We ran hybrid DFT (HSE06) on Sr2UMgO6 (Fm-3m) and found that its E_f is -3.13 eV/atom.
When NiPd₂Co₃ (#74) is calculated with DFT (r2SCAN), the ρ_calc is 9.989 g/cc, the average nearest-neighbour interatomic distance is 2.524 Å, the lattice parameter a is 3.440 Å, the unit cell dimension b is 7.539 Å, the c-axis length is 11.49 Å and the average Co-site bond length (12 nearest neighbors) is 2.606 Å.
When Ge₂HfZrO₆ (#6) is calculated with hybrid DFT (HSE06), the E_f is -2.58 eV/atom.
We ran DFT (r2SCAN) on BaAuRhP2 (I-4m2) and found that its B_0 is 70 GPa.
As measured, P3N5 (α) has a density of 2.77 g/cm³. We ran hybrid DFT (HSE06) on α-triphosphorus pentanitride (#15) and found that its lattice parameter a is 8.104 Å, its unit cell dimension b is 5.854 Å, its c-axis length is 9.150 Å, its ρ_calc is 2.767 g/cc, its average nearest-neighbour interatomic distance is 1.576 Å and its lattice parameter β (conventional cell) is 115.7 °.
When In₂ZnPdIr₂Hf₃ (#38) is calculated with DFT (PBEsol), the DOS within ~0.2 eV of E_F is 0.578 states/eV per atom.
When ScZrTaO6 (P-31c) (on the lattice of ScTiTaO6) is calculated with DFT (PBEsol), the reciprocal of the direction-averaged inverse hole effective mass is 1.082 m₀, the Hill-averaged shear modulus G_H is 92.69 GPa, the Hill-averaged Young's modulus is 245.7 GPa, the C11 is 416.4 GPa and the C12 is 242.5 GPa.
When RbAuF4 (I4/mcm) at ambient pressure is measured, the volume is 18.86 Å³/atom (diffraction). We ran DFT (r2SCAN) on RbAuF4 (P4/mmm) (at 5 GPa) and found that its volume per atom is 17.7 Å³ per atom.
We ran DFT (PBEsol) on TaYN₂O (#26) (P = 20 GPa) and found that its volume per atom is 11.4 Å³ per atom.
We ran DFT (r2SCAN) on Ru2Ir9Co (P4/mmm) (+1% biaxial strain in the (100) plane) (remark: doubtful) and found that its max. atomic spin moment m_s is 1.953 μB.
We ran PET-OMat-S (machine-learned potential) on CoPt3Ni12 (P4/mmm) (remark: without LO-TO splitting) and found that its highest phonon wavenumber at q = 0 (without LO–TO splitting) is 267 cm⁻¹.
We ran DFT (r2SCAN) on InSnBi (P-43m) (on the lattice of AuSnBi) and found that its average nearest-neighbour interatomic distance is 2.941 Å and its average In-site bond length (8 nearest neighbors) is 2.981 Å.
When Al6AsS4 (Cmcm) is calculated with DFT (r2SCAN), the minimum optical phonon frequency ω_min at the Γ point (imaginary modes negative) is -65.41 cm⁻¹.
When O2BrF (Cc) (at 2 GPa) is calculated with vdW-DF-cx, the volume per atom is 13.7 Å³ per atom.
When VTi₃O₈ (#21) (-0.75% equibiaxial strain in (100)) is calculated with DFT (r2SCAN), the perpendicular strain ε_⊥ along the (100) normal is 0.393 %.
Experimentally, GeO2 (P3121) has a C11 of 64 GPa (single crystal, Brillouin scattering), a C12 of 22 GPa (single crystal, Brillouin scattering), a C13 of 32 GPa (single crystal, Brillouin scattering) and a C33 of 118 GPa (single crystal, Brillouin scattering). Experimentally, GeO2 (amorphous, vitreous) has a shear modulus of 18.1 GPa (298 K) and a Young's modulus of 45 GPa (77 K). We ran PET-MAD-S 1.6 (machine-learned potential) on α-quartz germanium dioxide (#152) and found that its Hill-averaged shear modulus G_H is 26.21 GPa, its Hill-averaged Young's modulus is 64.19 GPa, its C11 is 58.18 GPa, its C12 is 22.44 GPa, its C13 is 23.65 GPa and its C33 is 106.1 GPa.
We ran DFT (PBEsol) on AlFe₃N₄ (#160) (under biaxial strain of +2.4% in the (0001) plane, other dimensions fixed) and found that its DOS within ~0.2 eV of E_F is 0.686 states/eV per atom, its spin polarisation in the vicinity of the Fermi level is -5.01 %, its max. atomic spin moment m_s is 0.159 μB and its average in-plane stress (σ_xx + σ_yy)/2 (tensile > 0) is 13.57 GPa.
When Ge₃S₂Te₄ (#156) (P = 1 GPa) is calculated with rev-vdW-DF2, the volume per atom is 24.2 Å³ per atom.
In experiments on unstrained Zr2Al4C5 (R3m), the volume is 11.86 Å³/atom (diffraction). We ran DFT (PBEsol) on Zr₂Al₄C₅ (#166) (+0.75% equibiaxial strain in (101̄0)) and found that its volume per atom is 12.0 Å³ per atom.
When V3Mn4Si (R-3m) (+2% uniaxial strain along [1-100]) is calculated with DFT (PBEsol), the volume per atom is 11.3 Å³ per atom.
When Au₆PtMg (#139) is calculated with DFT (r2SCAN), the E_f is -0.25 eV/atom.
When HgHfN2 (P3m1) is calculated with hybrid DFT (HSE06), the ρ_calc is 12.11 g/cc, the average nearest-neighbour interatomic distance is 2.157 Å, the lattice parameter a is 3.326 Å, the c-axis length is 5.828 Å and the average Hg-site bond length (4 nearest neighbors) is 2.373 Å.
When ordered In₀.₅Al₀.₅Cl₃ (#5) (+0.5% axial strain in the [100] direction) is calculated with HSE06+D3, the calculated E_g is 5.29 eV.
As measured, unstrained V2Sr3O7 (tetragonal, I4/mmm) has a = 3.839, c = 20.25 Å (polycrystal, powder X-ray diffraction). We ran DFT (r2SCAN) on Ruddlesden–Popper V₂Sr₃O₇ (+1.2% axial strain in the [100] direction) and found that its c-axis length is 20.08 Å, its ρ_calc is 5.270 g/cc, its average nearest-neighbour interatomic distance is 2.089 Å, its minimum first-shell distance around Sr is 2.499 Å, its longest Sr–X distance (X = first-shell neighbor) is 2.740 Å and its average Poisson strain is -0.311 %.
When ScWCo (Imma) is calculated with MACE-MPA-0 (machine-learned potential), the Hill-averaged shear modulus G_H is 59.34 GPa, the Hill-averaged Young's modulus is 158.1 GPa, the Poisson's ratio (Hill) is 0.332, the polycrystalline longitudinal elastic wave velocity v_l is 4.851 km s⁻¹, the transverse sound velocity v_t of the polycrystalline aggregate is 2.433 km s⁻¹ and the Θ_D (elastic) is 323.2 K.
When C₂N₂O₆Se₂ (#15) is calculated with MACE-MPA-0+D3(BJ) (machine-learned potential) (remark: doubtful: it relaxed to a cell whose proportions differ from the given one's by over 8%; without LO-TO splitting), the highest phonon wavenumber at q = 0 (without LO–TO splitting) is 1449 cm⁻¹.
When AgRbSiCl₆ (#149) (P = 4 GPa) is calculated with HSE06+BSE, the lowest direct exciton binding energy is 1.202 eV, the reflectance R at λ = 589 nm is 9.592 % and the index of refraction at 589 nm is 1.897.
When TaS₂ (tantalum disulfide) (#166) ([112̄0], [0001] shear strain component = +0.75%) is calculated with MN12-L, the DOS within ~0.2 eV of E_F is 0.495 states/eV per atom and the Fermi velocity averaged over the Fermi surface is 5.357 10⁵ m/s.
When Te₂Se (#186) (+1.5% axial strain in the [0001] direction) is calculated with r2SCAN+D3(BJ), the calculated E_g is 0.66 eV.
When CuMgKSe₂ (#13) (constrained to the KMgCuS₂ lattice) is calculated with HLE16, the electron band mass is 0.96 m₀.
When CaAl2Te4 (I422) is calculated with DFT (PBEsol), the B_0 is 31 GPa.
When GaHf₄GeC₂ (#187) is calculated with PET-MAD-S 1.6 (machine-learned potential), the E_f is -0.90 eV/atom.